DFT results

Mn2Ge (No. 194), +1% equibiaxial strain in (0001) by r²SCAN => computed band gap 0.00 eV
HfPtAg (I4mm) by HISS => lowest optical phonon at the zone centre (negative if imaginary) 118.9 cm⁻¹
YLiF4 (No. 123) by TPSS (remark: doubtful) => mean electron mass 2.08 electron masses
Mo3NbW4 (No. 8) by r²SCAN => mean distance from Mo to its 8 nearest neighbours 2.749 Å, mean distance from Nb to its 8 nearest neighbours 2.757 Å
MoN (No. 194), uniaxial strain ∥ [0001]: -0.75% by LDA => volume 9.7 Å³ per atom [observed: unstrained MoN (P63mc): volume 10.01 Å³/atom (diffraction)]
Al2TaHf (No. 123) by LDA => density of states within about 0.2 eV of the Fermi level 0.619 states/eV per atom
TeICl (No. 1) by rVV10 => lowest optical phonon at the zone centre (negative if imaginary) 24.15 cm⁻¹
GeC (No. 187), under biaxial strain of -3% in the (0001) plane, other dimensions fixed by r²SCAN => lowest optical phonon at the zone centre (negative if imaginary) 101.7 cm⁻¹
Zr2CP (No. 123) by MS0 => volume 15.9 Å³ per atom
Mg2SiO4 (P-3m1), +2.4% uniaxial strain along [1-100] by HSE06 => computed smallest direct gap 6.589 eV [observed: unstrained Mg2SiO4 (forsterite, Pnma): band gap 8.4 eV (single crystal)]
Y3As2Bi (No. 164) by HISS => volume 26.7 Å³ per atom
WO2Cl2 (No. 63) by r2SCAN+rVV10 => volume 20.6 Å³ per atom